We ran r²SCAN+rVV10 on Pb2Fe2OS2F2 in #139 (P = 6 GPa) and found that its density of states within about 0.2 eV of the Fermi level is 0.225 states/eV per atom, its spin polarisation near the Fermi level is -98.06 % and its largest spin moment on one atom is 3.512 μB.
When TaRuCoMg in #216 (lattice parameters set to TaRuCoZn values) is calculated with HSE06, the density of states within about 0.2 eV of the Fermi level is 0.153 states/eV per atom and the largest spin moment on one atom is 1.106 μB.
When Hf2Zr2N3 in I4/mmm is calculated with r²SCAN, the density of states within about 0.2 eV of the Fermi level is 0.445 states/eV per atom.
We ran r²SCAN on CaTiNi2 in #123 and found that its density of states within about 0.2 eV of the Fermi level is 0.677 states/eV per atom, its mean Fermi velocity is 3.350 10⁵ m/s, its Drude plasma energy (mean over directions) is 4.194 eV, its Drude plasma energy (in the basal plane) is 4.642 eV, its Drude plasma energy (along c) is 3.112 eV and its resistivity times mean free path, ρλ (mean over directions) is 11.83 10⁻¹⁶ Ω m².
When Sn2Ge3C in #156 (under biaxial strain of -1.2% in the (10-10) plane) is calculated with r²SCAN, the density of states within about 0.2 eV of the Fermi level is 0.091 states/eV per atom, the energy relative to the unstrained cell is 3.177 meV/atom and the mean in-plane stress, positive in tension is -1.961 GPa.
We ran HSE12s on CaLuS2 in #123 and found that its density of states within about 0.2 eV of the Fermi level is 0.239 states/eV per atom and its mean Fermi velocity is 9.394 10⁵ m/s.
When Ag5In in #187 is calculated with optPBE-vdW, the density of states within about 0.2 eV of the Fermi level is 0.286 states/eV per atom.
When SrScAu2Ga2 in P-3m1 is calculated with LDA, the density of states within about 0.2 eV of the Fermi level is 0.487 states/eV per atom.
We ran rVV10 on 1T-TiTe2 (uniaxial [1-100] strain of +0.5%) and found that its density of states within about 0.2 eV of the Fermi level is 0.523 states/eV per atom, its mean Fermi velocity is 3.664 10⁵ m/s, its energy relative to the unstrained cell is 0.112 meV/atom and its uniaxial stress, positive in tension is 0.309 GPa.
We ran r²SCAN+D3(BJ)-ATM on Mg2PtZn in #194 and found that its density of states within about 0.2 eV of the Fermi level is 0.426 states/eV per atom.
When Hf2AlSi2 in #71 is calculated with HSE03, the density of states within about 0.2 eV of the Fermi level is 0.350 states/eV per atom, the shear modulus (Hill average) is 87.43 GPa, the Young's modulus (Hill average) is 218.5 GPa, the Poisson's ratio (Hill average) is 0.249, the longitudinal speed of sound in a polycrystal is 5.471 km/s and the transverse speed of sound in a polycrystal is 3.161 km/s.
When CuInTe2 in #160 is calculated with HSE06, the density of states within about 0.2 eV of the Fermi level is 0.024 states/eV per atom.
We ran r²SCAN on TaMo2 in #63 and found that its density of states within about 0.2 eV of the Fermi level is 0.431 states/eV per atom.
When InAl3BSb5 in #160 is calculated with HSE06, the density of states within about 0.2 eV of the Fermi level is 0.026 states/eV per atom.
When SrCuZn2Ga in #44 is calculated with OFR2, the density of states within about 0.2 eV of the Fermi level is 0.492 states/eV per atom.
We ran PBEsol on Ti2S in P-3m1 and found that its density of states within about 0.2 eV of the Fermi level is 0.547 states/eV per atom, its mean Fermi velocity is 2.224 10⁵ m/s, its shear modulus (Hill average) is 53.23 GPa, its Young's modulus (Hill average) is 140.8 GPa, its elastic constant C11 is 205.0 GPa and its elastic constant C12 is 77.57 GPa.
We ran r²SCAN on Cu3Si in #221 (lattice parameters set to Cu3Ge values) and found that its density of states within about 0.2 eV of the Fermi level is 0.294 states/eV per atom and its mean Fermi velocity is 9.899 10⁵ m/s.
We ran r²SCAN+D3(BJ) on Sn3SSe5 in P3m1 (on the lattice of Pt3SSe5) and found that its density of states within about 0.2 eV of the Fermi level is 0.051 states/eV per atom.
When Sc4Zn3Al in R-3m is calculated with r²SCAN, the density of states within about 0.2 eV of the Fermi level is 0.681 states/eV per atom.
When LiZrRuAs in #216 (lattice parameters set to LiZrRuSb values) is calculated with PBEsol, the density of states within about 0.2 eV of the Fermi level is 0.077 states/eV per atom.
When V5RuGe2 in #115 is calculated with r²SCAN, the density of states within about 0.2 eV of the Fermi level is 0.506 states/eV per atom.
We ran r²SCAN+rVV10 on YMo2B6 in #191 (lattice parameters set to YNb2B6 values) and found that its density of states within about 0.2 eV of the Fermi level is 0.499 states/eV per atom.
We ran LDA+SOC on tetragonal YC2 (uniaxial [110] strain of +1%) and found that its density of states within about 0.2 eV of the Fermi level is 0.265 states/eV per atom and its mean Fermi velocity is 9.090 10⁵ m/s.
When CoAu2CuSn2 in Immm (+1.5% uniaxial strain along [100]) is calculated with AM05 (remark: not the ground state), the density of states within about 0.2 eV of the Fermi level is 0.671 states/eV per atom, the spin polarisation near the Fermi level is -35.93 % and the largest spin moment on one atom is 0.896 μB.
We ran HSEsol on In2Te in C2/m and found that its density of states within about 0.2 eV of the Fermi level is 0.171 states/eV per atom.
We ran HSE06 on Ag2CuPbTe4 in I-42m and found that its density of states within about 0.2 eV of the Fermi level is 0.453 states/eV per atom.
In the lab, CoFe0.5Al0.5 (Pm-3m) shows an ordered moment of 2.68 μB (film, 10 nm, for Fe, 300 K, XMCD sum rules). We ran r²SCAN+SOC on Co2FeAl in #123 and found that its density of states within about 0.2 eV of the Fermi level is 0.245 states/eV per atom, its largest spin moment on one atom is 2.937 μB and its largest orbital moment on one atom, in size is 0.041 μB.
We ran PBEsol on Ca2VO4 in #139 (lattice parameters set to Sr2VO4 values) and found that its density of states within about 0.2 eV of the Fermi level is 0.320 states/eV per atom, its spin polarisation near the Fermi level is 85.06 % and its largest spin moment on one atom is 0.661 μB.
When CaZn2Si2 in P63/mmc is calculated with PBEsol (remark: doubtful), the density of states within about 0.2 eV of the Fermi level is 0.451 states/eV per atom.
When NbGeP in P4/nmm is calculated with HSE06, the density of states within about 0.2 eV of the Fermi level is 0.213 states/eV per atom, the shear modulus (Hill average) is 111.6 GPa, the Young's modulus (Hill average) is 275.4 GPa, the elastic constant C11 is 322.8 GPa, the elastic constant C12 is 95.69 GPa and the elastic constant C13 is 75.77 GPa.
We ran BLYP on Y3Ir2Zn in P4/mmm (remark: doubtful) and found that its density of states within about 0.2 eV of the Fermi level is 0.613 states/eV per atom.
We ran rev-vdW-DF2 on TiRhPdCu in #47 and found that its density of states within about 0.2 eV of the Fermi level is 0.242 states/eV per atom and its mean Fermi velocity is 3.494 10⁵ m/s.